Calculated properties

When Ti<sub>4</sub>In<sub>2</sub>CO (space group P-3m1) is calculated with PET-OMat-S (machine-learned potential) (remark: without LO-TO splitting), the maximum zone-center phonon frequency (no LO-TO splitting) is 629 cm⁻¹.

We ran r²SCAN on HgCd<sub>4</sub>STe<sub>4</sub> (space group R3m) ((0001) biaxial strain, ε<sub>∥</sub> = +1.6%, ε<sub>⊥</sub> = 0) (remark: without LO-TO splitting) and found that its maximum zone-center phonon frequency (no LO-TO splitting) is 259 cm⁻¹.

When Mg4ZnO5 (space group Immm) (-3% biaxial strain in the (010) plane) is calculated with GGA-PBEsol (remark: without LO-TO splitting), the maximum zone-center phonon frequency (no LO-TO splitting) is 664 cm⁻¹.

We ran r²SCAN on Y<sub>4</sub>N<sub>2</sub>O<sub>3</sub> (space group C2/m) (remark: without LO-TO splitting) and found that its maximum zone-center phonon frequency (no LO-TO splitting) is 688 cm⁻¹.

When L12-ordered CrPt<sub>3</sub> is calculated with HSE (remark: without LO-TO splitting), the maximum zone-center phonon frequency (no LO-TO splitting) is 215 cm⁻¹.

When Sn<sub>2</sub>HfS<sub>3</sub>Se<sub>3</sub> (space group P3m1) is calculated with rVV10 (remark: without LO-TO splitting), the maximum zone-center phonon frequency (no LO-TO splitting) is 306 cm⁻¹.

We ran GGA-PBEsol on NiSnIn (space group Imma) (remark: without LO-TO splitting) and found that its maximum zone-center phonon frequency (no LO-TO splitting) is 217 cm⁻¹.

When HgCdTe<sub>2</sub> (space group Cm) is calculated with PET-OMat-S+D3(BJ) (machine-learned potential) (remark: without LO-TO splitting), the maximum zone-center phonon frequency (no LO-TO splitting) is 149 cm⁻¹.

When KLi<sub>2</sub>F<sub>3</sub> (space group Immm) ((010) plane strained biaxially by +0.8%) is calculated with HISS (remark: without LO-TO splitting), the maximum zone-center phonon frequency (no LO-TO splitting) is 470 cm⁻¹.

When Li<sub>2</sub>CdSnBr<sub>6</sub> (space group R3) ((10-10) biaxial strain, ε<sub>∥</sub> = +1.5%, ε<sub>⊥</sub> = 0) is calculated with HSE (remark: without LO-TO splitting), the maximum zone-center phonon frequency (no LO-TO splitting) is 208 cm⁻¹.

As measured, unstrained Gd2O3 (Ia-3) has a highest zone-centre phonon of 569 cm⁻¹ (powder, Raman). When A-type Gd<sub>2</sub>O<sub>3</sub> ((10-10) plane strained biaxially by -2.4%) is calculated with rigid-ion Morse (force field) (remark: without LO-TO splitting), the maximum zone-center phonon frequency (no LO-TO splitting) is 493 cm⁻¹.

We ran GGA-PBEsol on Heusler MnCo<sub>2</sub>Ti (space group Fm-3m) (remark: without LO-TO splitting) and found that its maximum zone-center phonon frequency (no LO-TO splitting) is 267 cm⁻¹.

When Sr3CaO4 (space group Cmmm) is calculated with GGA-PBEsol (remark: without LO-TO splitting), the maximum zone-center phonon frequency (no LO-TO splitting) is 454 cm⁻¹.

When HfSi<sub>3</sub>CGe<sub>3</sub> (space group Pmm2) is calculated with r²SCAN (remark: without LO-TO splitting), the maximum zone-center phonon frequency (no LO-TO splitting) is 674 cm⁻¹.

When Ti<sub>3</sub>NbCN<sub>3</sub> (space group P4/mmm) is calculated with GFN1-xTB (tight binding) (remark: without LO-TO splitting), the maximum zone-center phonon frequency (no LO-TO splitting) is 699 cm⁻¹.

When Al<sub>2</sub>SeSBr<sub>2</sub> (space group P-1) is calculated with HSE06+D3 (remark: without LO-TO splitting), the maximum zone-center phonon frequency (no LO-TO splitting) is 504 cm⁻¹.

We ran PET-MAD-S 1.6 (machine-learned potential) on La<sub>3</sub>In<sub>2</sub>Ga (space group P-3m1) (remark: without LO-TO splitting) and found that its maximum zone-center phonon frequency (no LO-TO splitting) is 120 cm⁻¹.

When SrTiF6 (space group R-3m) is calculated with PBEsol+U (remark: without LO-TO splitting), the maximum zone-center phonon frequency (no LO-TO splitting) is 614 cm⁻¹.

When GeSiCSn (space group Cc) (external pressure of 2.5 GPa) is calculated with PET-MAD-S 1.6+D3(BJ) (machine-learned potential) (remark: without LO-TO splitting), the maximum zone-center phonon frequency (no LO-TO splitting) is 744 cm⁻¹.

When BaSr<sub>2</sub>Tl<sub>3</sub>S<sub>3</sub>Cl<sub>3</sub> (space group Cm) ((001) plane strained biaxially by +2%) is calculated with GGA-PBEsol (remark: without LO-TO splitting), the maximum zone-center phonon frequency (no LO-TO splitting) is 209 cm⁻¹.

We ran GGA-PBEsol on Ba<sub>2</sub>Sr<sub>2</sub>Mg<sub>4</sub>Si<sub>3</sub>Ge (space group I4mm) (remark: without LO-TO splitting) and found that its maximum zone-center phonon frequency (no LO-TO splitting) is 287 cm⁻¹.

When cubic perovskite RbMgCl<sub>3</sub> ((110) plane strained biaxially by -0.5%) is calculated with WC (remark: without LO-TO splitting), the maximum zone-center phonon frequency (no LO-TO splitting) is 301 cm⁻¹.

We ran Stillinger-Weber (force field) on Hg<sub>2</sub>Zn<sub>2</sub>STe<sub>3</sub> (space group Pm) (external pressure of 2 GPa) (remark: without LO-TO splitting) and found that its maximum zone-center phonon frequency (no LO-TO splitting) is 406 cm⁻¹.

When CaH<sub>4</sub>Se<sub>2</sub>Br<sub>2</sub> (space group C2/m) is calculated with HSE (remark: without LO-TO splitting), the maximum zone-center phonon frequency (no LO-TO splitting) is 2406 cm⁻¹.